DFT results

Li2ZnGeS4 (space group I-4) by HSE06 hybrid DFT => atomic volume 20 Å^3/atom; vs observed: Li2ZnGeS4 (Pc): volume 19.84 Å³/atom (296 K, diffraction)
tetragonal PbNi<sub>2</sub>Lu<sub>5</sub> (space group I4/mcm) by r2SCAN meta-GGA => atomic volume 23 Å^3/atom
Na5InO4 (space group Pmmn) by HSE06 hybrid DFT => atomic volume 15 Å^3/atom
tetragonal Hf<sub>2</sub>Ba<sub>3</sub>O<sub>7</sub> (space group I4/mmm) by r²SCANh => atomic volume 16 Å^3/atom
cubic LiSiB (space group F-43m) by r²SCAN+rVV10 => atomic volume 10 Å^3/atom
orthorhombic Cr<sub>5</sub>B<sub>6</sub> (space group Cmmm) by r2SCAN meta-GGA => atomic volume 8 Å^3/atom
orthorhombic AuRuLa<sub>2</sub> (space group Amm2) by r2SCAN meta-GGA => atomic volume 26 Å^3/atom
orthorhombic ZnMgSe<sub>2</sub> (space group Pmn2<sub>1</sub>) by r²SCAN+rVV10 => atomic volume 24 Å^3/atom
orthorhombic Pd<sub>3</sub>Nb<sub>2</sub>Se<sub>8</sub> (space group Pbam) by r2SCAN meta-GGA => atomic volume 23 Å^3/atom
rhombohedral Lu<sub>4</sub>Sr<sub>3</sub>O<sub>9</sub> (space group R3) by r2SCAN meta-GGA => atomic volume 15 Å^3/atom
Nb2Pd5Pt5 (space group C2/m) by r2SCAN meta-GGA => atomic volume 15 Å^3/atom
tetragonal AlIn<sub>3</sub>Sb<sub>4</sub> (space group I-42m) by r²SCAN+rVV10 => atomic volume 33 Å^3/atom
CuZnAuSiTe4 (space group I-4) by HSE06+D3 => atomic volume 27 Å^3/atom
tetragonal GaZn<sub>2</sub>AgS<sub>4</sub> (space group I-42m) by HSE06 hybrid DFT => atomic volume 21 Å^3/atom
Tb2Rh3Sn5 (space group Cmc21) by r2SCAN meta-GGA => atomic volume 21 Å^3/atom
TbPdCu4 (space group F-43m) by r2SCAN meta-GGA => atomic volume 14 Å^3/atom
tetragonal Ni<sub>2</sub>YB<sub>2</sub>C (space group I4/mmm) by r2SCAN meta-GGA => atomic volume 11 Å^3/atom
cubic InCu<sub>4</sub>Ca (space group F-43m) by r2SCAN meta-GGA => atomic volume 15 Å^3/atom
orthorhombic Ni<sub>2</sub>Se (space group Cmcm) by r2SCAN meta-GGA => atomic volume 16 Å^3/atom
Hg2ZnS3 (space group Cc) by r²SCAN+rVV10 => atomic volume 23 Å^3/atom
ScPdSi (space group Pnma) by r2SCAN meta-GGA => atomic volume 17 Å^3/atom
tetragonal WCaO<sub>4</sub> by r²SCAN+rVV10 => atomic volume 13 Å^3/atom; vs observed: volume 13.02 Å³/atom (298 K, diffraction)
ScTiSb (space group I4/mmm) by r²SCAN+rVV10 => atomic volume 21 Å^3/atom
MnP-type MoAs (space group Pnma) by DFT (PBEsol) => atomic volume 16 Å^3/atom
monoclinic RhSc<sub>5</sub> (space group C2/m) by r2SCAN meta-GGA => atomic volume 22 Å^3/atom
CrB-type CoY by r2SCAN meta-GGA => atomic volume 21 Å^3/atom
tetragonal Ti<sub>2</sub>SrAs<sub>2</sub>O (space group P4/mmm) by DFT (PBEsol) => atomic volume 18 Å^3/atom
hexagonal AlHf<sub>3</sub> (space group P6<sub>3</sub>/mmc) by r2SCAN meta-GGA => atomic volume 20 Å^3/atom
orthorhombic Au<sub>3</sub>Ag<sub>4</sub> (space group Immm) by r2SCAN meta-GGA => atomic volume 17 Å^3/atom
triclinic WAs<sub>14</sub>O<sub>24</sub> (space group P1) by r²SCANh => atomic volume 17 Å^3/atom
Mg3Pt5 (space group Cmmm) by r2SCAN meta-GGA => atomic volume 15 Å^3/atom
orthorhombic Cd<sub>2</sub>PbO<sub>4</sub> (space group Imma) by HSE06 hybrid DFT => atomic volume 15 Å^3/atom